At the rMS-RPBEl level, Fe [Fm-3m] shows a calculated band gap of 0.00 eV. In experiments on Fe (Im-3m), the band gap is 0 eV (a metal, no gap). According to HSE06, the orthorhombic V5Au(100) surface [Cmmm] (6.5 Å thin film) has a calculated band gap of 0.00 eV. At the HSE06 level, the monoclinic InGaS2(010) surface [P2_1/m] (5.5 Å thin film) shows a calculated band gap of 2.35 eV. According to HSE06, ZnHfO3 [R3c] has a calculated band gap of 5.36 eV.